First-principles data

1. monoclinic ordered Sn0.25Si0.75O2 [C2/m, No. 12]: DFT (LDA) calculated band gap E_g 3.32 eV
2. molybdic anhydride-II, nanosheet, 1-layer-thick film: vdW-DF2 calculated band gap E_g 1.58 eV [experimental value: bulk MoO3 (Pnma): optical gap = 3.05 eV]
3. ilmenite-type ZnSnO3 [R-3], (10-11) surface, 8.8 Å film: rigid-ion Morse (force field) E_surf 2.50 J/m^2
4. BiSb3Se3Te3, sheet: r²SCAN+D4 (remark: doubtful) E_vac − E_VBM 5.05 eV
5. tetragonal titanium monoaluminide (TiAl) [P4/nmm, No. 129], (100) face, 8.4 Å thin film: r²SCAN+rVV10 (remark: doubtful: it includes the strain energy of another functional's geometry) E_surf 1.78 J/m^2
6. trigonal HfZr2CN2 [P3m1, No. 156]: MACE-MPA-0 (machine-learned potential) ΔH_f -1.53 eV atom⁻¹
7. HfZrS4 [C2/m]: DFT-HSE06 calculated minimum direct band gap 1.509 eV
8. WMoTe4 [Pmmn]: SevenNet-l3i5 (machine-learned potential) (remark: doubtful: it includes the strain energy of another functional's geometry) ΔH_f -0.20 eV atom⁻¹
9. 3R-molybdenum(IV) selenide [R3m, No. 160], nanosheet, 2-layer-thick film: HSEsol (remark: doubtful) E_vac − E_VBM 5.47 eV
10. trigonal In4Ga4SSe7 [P3m1, No. 156], Zn_{In} (site 2 of 4), doped with 25% zinc: DFT-HSE06 calculated largest eigenvalue gap in the neighborhood of the Fermi level 0.720 eV, calculated energy of the lowest unoccupied state relative to the highest occupied state 0.000 eV
11. trigonal dicalcium nitride hydride (Ca2NH) [P-3m1, No. 164], (10-10) face, 15.0 Å thin film: PET-OMat-S+D3(BJ) (machine-learned potential) E_surf 0.92 J/m^2
12. monoclinic KSbS2 [C2/c, No. 15], (001) face, 8.8 Å thin film: DFT-r2SCAN calculated minimum direct band gap 1.613 eV [experimental value: bulk KSbS2 (C2/c): band gap = 1.67 eV (polycrystal, 300 K, database entry flagged as not calculated)]
13. GeSiO4 [I41md], neutral Si-on-Ge antisite, 48-atom cell: DFT-PBEsol mean outward relaxation of the nearest neighbours around the defect -0.072 angstrom, largest atomic shift in the host crystal 0.079 angstrom
14. ilmenite-type magnesium metasilicate, (11-20) face, 7.1 Å thin film: DFT-r2SCAN E_vac − E_VBM 6.89 eV
15. 1T-HfSe2 [P-3m1], sheet, 2 layers: PBE+D3(BJ) E_vac − E_VBM 5.44 eV
16. CuPt-ordered Ga0.5In0.5Sb: DFT (LDA) volume per atom 30.6 Å^3/atom
17. perovskite potassium trifluoromagnesate, neutral V_{F}, 40-atom supercell, referenced to the pure elements: AM05 (remark: doubtful: it includes the strain energy of another functional's geometry) defect formation enthalpy ΔH_f 7.43 eV
18. Li3Al2GaO6 [C2/m]: vdW-DF-C09 calculated band gap E_g 5.18 eV
19. tetragonal ordered In0.5Al0.5N [I-42d, No. 122], neutral Cu_{i}, 32-atom supercell, referenced to the pure elements: SevenNet-l3i5 (machine-learned potential) defect formation enthalpy ΔH_f 3.46 eV
20. tetragonal KMgAs [P4/nmm, No. 129], (100) face, 4.6 Å thin film: GLLB-SC calculated band gap E_g 3.26 eV
21. CdBiS2Br [C2/m], (110) surface, 7.8 Å film: DFT-r2SCAN E_vac − E_CBM 4.15 eV
22. orthorhombic ordered MoSe1.5Te0.5 [Pmc21, No. 26], nanosheet, 2-layer-thick film: PBE+D3(BJ) mean nearest-neighbour distance 2.560 angstrom, vertical distance between the top and bottom atoms 10.12 angstrom, mean interlayer d-spacing 6.555 angstrom
23. Zr2TiN3 [I4/mmm], (110) surface, 4.5 Å film: DFT-PBE DOS within ~0.2 eV of E_F 0.513 states/eV per atom
24. rhombohedral ordered In1.5Ga0.5S3 [R3, No. 146]: PET-OMat-S (machine-learned potential) aggregate shear-wave velocity V_S 2.208 km/s, Θ_D (elastic) 264.7 K
25. orthorhombic TaNbAsP [Imm2, No. 44], (010) face, 6.8 Å thin film: DFT-PBE (remark: doubtful) DOS within ~0.2 eV of E_F 0.455 states/eV per atom
26. SnSe2 [I-42d], (110) surface, 10.2 Å film: DFT-PBEsol E_vac − E_CBM 4.82 eV [experimental value: SnSe2 (P-3m1): electron affinity = 5.18 eV (n-type)]
27. cubic TiCo2Mn [Fm-3m, No. 225], (110) face, 8.0 Å thin film: revPBE (remark: doubtful) DOS within ~0.2 eV of E_F 0.675 states/eV per atom, spin polarization near the Fermi level 0.78 %, maximum spin magnetic moment on a single atom 3.431 μ_B
28. trigonal InGa3Al2N6 [P3m1, No. 156], neutral V_{Al} (site 1 of 2), supercell of 36 atoms: DFT-PBEsol mean outward relaxation of the nearest neighbours around the defect 0.288 angstrom, largest atomic shift in the host crystal 0.312 angstrom
29. α-dititanium trioxide, (0001) face, 9.3 Å thin film: DFT-PBE DOS within ~0.2 eV of E_F 1.029 states/eV per atom
30. orthorhombic OsPAs [Pmn21, No. 31], S_{As}, 1 in every 8 substituted: DFT-PBE calculated largest eigenvalue gap in the neighborhood of the Fermi level 0.530 eV, calculated energy of the lowest unoccupied state relative to the highest occupied state 0.000 eV
31. BiSb3Se2TeS3, sheet: HSE06@PBE calculated band gap E_g 1.16 eV
32. Al3V3N8 [P-6], neutral N vacancy (next to 3 Al), 28-atom cell: DFT-PBE (remark: doubtful) DOS within ~0.4 eV of E_F 0.210 states/eV per atom